First-principles data

NaNbO$_7$Se$_2$ in #63 by r2SCAN+D3(BJ) → average volume per atom 13.6 A^3/atom
Li$_2$MnO$_8$V$_3$ in #186 by SCAN → magnetic moment 0.57 Bohr magnetons per atom
Al$_5$As$_2$P$_2$Sb in #44 by DFT (PBEsol) → lowest optical phonon frequency at Γ (imaginary shown as negative) 57.63 cm^-1
AlAuB$_7$Ir$_3$ in #6 by DFT (PBEsol) → enthalpy of formation 0.05 eV per atom
Zn4S2SeTe in P3m1 by PBE+D3 (remark: doubtful: it includes the strain energy of another functional's geometry) → enthalpy of formation -0.67 eV per atom
silica in #180 by PBE0@PBE → calculated minimum vertical band gap 8.488 eV; vs experimental value: SiO2 (P42/mnm): optical gap = 8.75 eV (single crystal, 290 K, optical absorption threshold)
HfZrVTe6 in P3m1, +1.5% uniaxial strain along [1-100] by PBE+D3(BJ) → average transverse strain -0.380 %
N$_4$Nb$_3$Ta in #65 by PET-OMat-S (machine-learned potential) → enthalpy of formation -0.91 eV per atom